DFT results

We ran DFT-PBEsol on orthorhombic SrZrO3 in Pnma and found that its V/N is 14 Å³ per atom. Measurements on it find a volume of 13.79 Å³/atom (diffraction).

When chalcopyrite-type ZnGeP2 (structure relaxed at the r²SCAN level) is calculated with G0W0@r2SCAN, the calculated smallest direct band-gap energy Eg,dir is 2.10 eV. Experiment gives it a smallest direct gap of 2.37 eV (chalcopyrite, 300 K, A transition, pseudodirect material).

When bütschliite K2Ca(CO3)2 is calculated with DFT (LDA), the cell parameter a is 5.287 Å and the lattice parameter c is 17.406 Å. In the lab, it shows a = 5.38, c = 18.12 Å (bütschliite).

When cubic EuF2 in Fm-3m is calculated with LAK, the cell parameter a is 5.835 Å. Measurements on it find a = 5.8 Å (fluorite, 298 K).

We ran vdW-DF-cx on tetragonal Cs2Ag2TiS4 in P42/mcm and found that its V/N is 27 Å³ per atom. As measured, Cs2Ag2TiS4 (P42/mcm) has a volume of 27.35 Å³/atom (153 K, diffraction).

We ran HSEsol on RbTbSe2 in R-3m (remark: 4f levels left out) and found that its calculated smallest direct band-gap energy Eg,dir is 3.42 eV.

We ran r2SCAN+D4 on kagome Fe3Sn2 in R-3m and found that its enthalpy of formation is 0.1 eV atom⁻¹.

We ran rVV10 on tetragonal Zr2Ag in I4/mmm and found that its V/N is 22 Å³ per atom. Experimentally, Zr2Ag (I4/mmm) has a volume of 21.08 Å³/atom (diffraction).

We ran revPBE on Fe3Al2Si3O12 in Ia-3d and found that its spin contribution to the Fe magnetic moment is 3.48 μ_B.

We ran DFT-r2SCAN on cubic LiCu3TiS4 in P-43m and found that its cell parameter a is 5.473 Å. When LiCu3TiS4 (P-43m) is measured, a = 5.506 Å (single crystal, 293 K, single-crystal X-ray diffraction).

When cubic LiZnN in F-43m (structure relaxed at the r²SCAN level) is calculated with DD-RSH-CAM with spin-orbit coupling, the calculated energy gap is 2.3 eV. Measurements on LiZnN (F-43m) find a band gap of 1.98 eV (photoacoustic spectroscopy).

When GaAs is calculated with BLYP, the B0 is 50 GPa. As measured, it has a bulk modulus of 74.8 GPa.

When Mn2Mo3O8 in P63mc is calculated with MS2, the magnetic moment per atom is 0.0 Bohr magnetons per atom.

When PdIn in Pm-3m is calculated with HSE06+D3, the V/N is 17 Å³ per atom.

We ran PBE0 on AlSb and found that its B0 is 57 GPa. Measurements on it find a bulk modulus of 58.2 GPa.

We ran LAK on orthorhombic Ba3Er2P4S16 in Pbcn and found that its cell parameter a is 19.431 Å, its unit cell dimension b is 10.394 Å and its lattice parameter c is 12.750 Å. In the lab, it shows a = 19.078, b = 10.241, c = 12.568 Å (293 K, diffraction, on the paper's own axes).

When orthorhombic LaRhO3 in Pnma is calculated with MS2, the enthalpy of formation is -2.3 eV atom⁻¹.

When Si2ON2 in Cmc21 is calculated with r2SCAN+D4, the cell parameter a is 8.863 Å, the unit cell dimension b is 5.480 Å and the lattice parameter c is 4.843 Å. In the lab, it shows a = 8.871, b = 5.491, c = 4.85 Å (diffraction, on the paper's own axes).

We ran r2SCAN+D4 on tetragonal Zn3P2S8 in P-4n2 and found that its cell parameter a is 7.762 Å and its lattice parameter c is 9.077 Å. When it is measured, a = 7.823, c = 9.053 Å (diffraction).

We ran DFT-HSE06 on tetragonal Rb2Cu2TiS4 in P42/mcm (structure relaxed at the r²SCAN level) and found that its calculated energy gap is 2.6 eV. In experiments on it, the optical gap is 2.19 eV (at an unstated temperature, from optical measurements).

When Ni2P in P-62m is calculated with vdW-DF2, the enthalpy of formation is -0.2 eV atom⁻¹. In the lab, it shows a formation enthalpy of -44 kcal/mol (298 K).

We ran HSE06+D3 on EuMg2Sb2 in P-3m1 and found that its V/N is 28 Å³ per atom. In experiments on it, the volume is 29.49 Å³/atom (diffraction).

When orthorhombic BaMgF4 in Cmc21 is calculated with rVV10, the cell parameter a is 4.151 Å, the unit cell dimension b is 14.561 Å and the lattice parameter c is 5.864 Å. As measured, it has a = 4.121, b = 14.488, c = 5.815 Å (150 K, diffraction, on the paper's own axes).

When NaCl is calculated with SCAN, the shear modulus of a randomly oriented polycrystal is 18.9 GPa, the E_iso is 47.0 GPa, the Poisson's ratio (polycrystalline average) is 0.245, the C11 is 67.7 GPa, the C12 is 12.4 GPa and the C13 is 12.4 GPa. Experimentally, it has a shear modulus of 14.5 GPa (rock salt, 300 K, Hill average of measured single-crystal elastic constants, Brillouin scattering), a Young's modulus of 40 GPa (rock salt), a Poisson's ratio of 0.252 (rock salt, 297 K, Hill average from single-crystal constants, resonance), a C11 of 48.7 GPa (halite, single crystal) and a C12 of 12.4 GPa (rock-salt, single crystal, 298 K).